DFT results

| Crystal | Space group | System | Theory | Remark | Computed band gap Eg [eV] | measured |
|---|---|---|---|---|---|---|
| tetragonal Hf2InPt2Sb (110) surface | I-42d, #122 | t_film = 6.7 Å | DFT (PBEsol) | - | 0.0 | - |
| tetragonal Co4Ga3Ru | P4/mmm, #123 | - | BEEF-vdW | - | 0.0 | - |
| orthorhombic GeRh5Sc6 | Immm, #71 | - | DFT (PBEsol) | - | 0.0 | - |
| VW3O8 | Immm | - | r2SCAN-L | - | 0.0 | - |
| Ta3Te5Se | Cm | - | HSE06+D3(BJ) | - | 0.0 | - |
| orthorhombic BiSbSc8Se6 | Cmmm, #65 | - | HSE12 | - | 0.0 | - |
| orthorhombic Ca3Zn4 (010) surface | Immm, #71 | t_film = 4.4 Å | HSE06 hybrid DFT | - | 0.0 | - |
| B19 IrW (001) surface | Pmma, #51 | t_film = 14.4 Å | r2SCAN meta-GGA | - | 0.0 | - |
| trigonal Au2CuNi3Sn6 (11-20) surface | P-31m, #162 | t_film = 7.0 Å | HSE06 hybrid DFT | - | 0.0 | - |
| Ni3Sn-type InNi3 (0001) surface | - | t_film = 10.4 Å | PBEsol+DMFT | - | 0.0 | bulk InNi3 (P63/mmc): band gap = 0 eV (a metal, no gap) |
| hexagonal Ge2Mn3SiZr3 (10-10) surface | P-62m, #189 | t_film = 22.7 Å | HSEsol | - | 0.0 | - |
| Mo2V5 | - | slab model of the (100) surface, approx. thickness: 9 Å, orientation: {332} (parent cubic basis) | MS-PBEl | - | 0.0 | - |
| Ru2Ag3Cu3 | C2/m | - | HSE12 | - | 0.0 | - |
| Co3Ni | Pmmn | (100) surface, 4.0 Å film | HSE12s | - | 0.0 | - |
| tetragonal AlPt5 (110) surface | P4/mmm, #123 | t_film = 9.8 Å | HSE06 hybrid DFT | - | 0.0 | - |
| Ti2Cu3Al | P63/mmc | - | HSE06 hybrid DFT | - | 0.0 | - |
| Co4PdAl5 | P4/mmm | (110) surface, 4.0 Å film | HISS | - | 0.0 | - |
| orthorhombic CdGaNO (110) surface | Pca2_1, #29 | t_film = 8.9 Å | HSE06 hybrid DFT | - | 1.9 | - |
| tetragonal CaNi4Si2 (001) surface | P4_2/mnm, #136 | t_film = 9.0 Å | r2SCAN meta-GGA | - | 0.0 | - |
| tetragonal Ta4TiW5 (110) surface | P4/mmm, #123 | t_film = 4.5 Å | HSE06 hybrid DFT | - | 0.0 | - |
| tetragonal BPSi2 (110) surface | I-42d, #122 | t_film = 5.3 Å | HSE12s | doubtful: the k-mesh, or the interpolation on it, may be too coarse | 0.0 | - |
| orthorhombic Fe4GeSiZr | Cmmm, #65 | - | HISS | - | 0.0 | - |
| tetragonal Ge4IrPt (110) surface | I4_1/amd, #141 | t_film = 4.2 Å | HSE06 hybrid DFT | - | 0.0 | - |
| tetragonal ordered PbSnS1.5Se0.5 (110) surface | P4mm, #99 | t_film = 5.9 Å | HISS+SOC | - | 2.0 | - |